First-principles data

| Compound | Space group | System | lab value | Functional | Remark | Calculated Eg^dir [eV] |
|---|---|---|---|---|---|---|
| In2Ga2Al3Sb7 | I-4m2 | - | - | r²SCAN | - | 0.809 |
| cubic STO | Pm3̄m | - | smallest direct gap = 3.75 eV (cubic perovskite, Γ-Γ) | r²SCAN | - | 2.648 |
| zincblende gallium(III) phosphide | - | - | smallest direct gap = 2.78 eV (E0 end point of the alloy series) | PBE+D3 | - | 1.785 |
| ordered PbS₀.₂₅Se₀.₇₅ | Pm | under 2 GPa | - | HSE06@PBE | - | 1.103 |
| ordered W₀.₅Mo₀.₅O₃ | - | two-dimensional (2D) nanosheet, biaxially strained in plane by +2.4% | - | HSE03 | - | 1.518 |
| magnesium tin oxide MgSnO₂ | Pm | - | - | DFT-LDA | - | 1.701 |
| ordered Ge₀.₅Si₂.₅N₄ | Pm | uniaxial strain ε = -1.5% along [010] | - | GFN1-xTB (tight binding) | - | 4.059 |
| CuCl (cuprous chloride) | I4₁/amd | - | CuCl (zincblende, F-43m): band gap = 3.43 eV (4.2 K, direct) | MS2 | - | 1.298 |
| ZrTiS₂Se₂ | P3m1 | - | - | HSE | doubtful: the step to a band edge, which was taken from another method's bands, may not hold here | 0.837 |
| GaAlPSb | Pmm2 | - | - | GW (G₀W₀@PBE) | doubtful: the step to a band edge, which was taken from another method's bands, may not hold here | 1.023 |
| half-Heusler TiPtGe | - | - | - | B3LYP | - | 2.961 |
| barium aluminum titanium oxide BaAl₂TiO₆ | P4/mmm | at the lattice parameters of BaAl₂HfO₆ | - | GGA-PBE | - | 0.807 |
| AlNbO4 | P-4m2 | - | - | HSE06@PBE | - | 4.323 |
| TiF₂Br₂ | Cmmm | - | - | PBE+D3(BJ) | - | 0.667 |
| LiZnPO₄ (lithium zinc phosphate) | Pnma | - | - | GGA-PBEsol | - | 4.135 |
| rocksalt lead(II) selenide | Fm3̄m | - | smallest direct gap = 0.29 eV (rocksalt, 300 K, direct) | HSE | - | 0.532 |
| rock-salt CaTe | Fm-3m | - | - | HSE | - | 3.585 |
| GeSn₂N₄ | P2₁/m | sheared by +5.4% between the [100] and [010] axes | - | r²SCANh | - | 1.737 |
| fergusonite YNbO4 | C2/c | +2.25% uniaxial strain along [001] | unstrained YNbO4 (monoclinic fergusonite, C2/c): band gap = 4.55 eV (powder, UV-vis diffuse reflectance) | r²SCAN+rVV10 | - | 4.215 |
| ordered Hf₀.₂₅Zr₀.₇₅Se₂ | P3̄m1 | (0001)-plane biaxial strain: +1.5% | - | r²SCAN+rVV10 | - | 0.766 |
| ordered Ge₀.₂₅Si₀.₇₅O₂ | P3m1 | - | - | r²SCAN | - | 5.479 |
| ScNO4 | I41/amd | - | - | DFT-LDA | - | 3.438 |
| Li2TeO3 | C2/c | -3.6% biaxial strain in the (001) plane, other dimensions held | - | PBE+D3(BJ) | - | 3.280 |
| SbScSe₂Te | R3m | at the lattice parameters of SbGaSe₂Te | - | PBE+D3(BJ) | - | 0.478 |
| RbZnCO3F | P-6m2 | - | - | GW (G₀W₀@PBE) | - | 3.054 |
| Cd2ZnS2Se | Imm2 | - | - | GGA-PBEsol | - | 0.900 |
| InGa3Al2As6 | P3m1 | -0.5% biaxial strain in the (11-20) plane | - | r²SCAN | - | 0.726 |
| Mo2SeTe3 | - | sheet, -0.5% uniaxial strain in its plane, at right angles to a shortest lattice vector | - | HSE | - | 1.776 |
| lead strontium zirconium oxide PbSrZr₂O₆ | Cmmm | - | - | DFT-LDA | - | 3.064 |
| CsGeI3 | P4/mbm | - | CsGeI3 (R3m): band gap = 1.6 eV | HSE06@PBE | doubtful: differences from other cells or methods may come from unequal k-meshes, smearings or other settings | 1.010 |
| α-quartz silicon dioxide | - | - | SiO2 (P42/mnm): optical gap = 8.75 eV (single crystal, 290 K, optical absorption threshold) | r²SCAN | - | 6.669 |
| In₆S₇ (hexaindium heptasulfide) | P2₁/m | - | band gap = 0.64 eV (single crystal, electrical conductivity and Hall coefficient against temperature) | HSE06@PBE | - | 0.584 |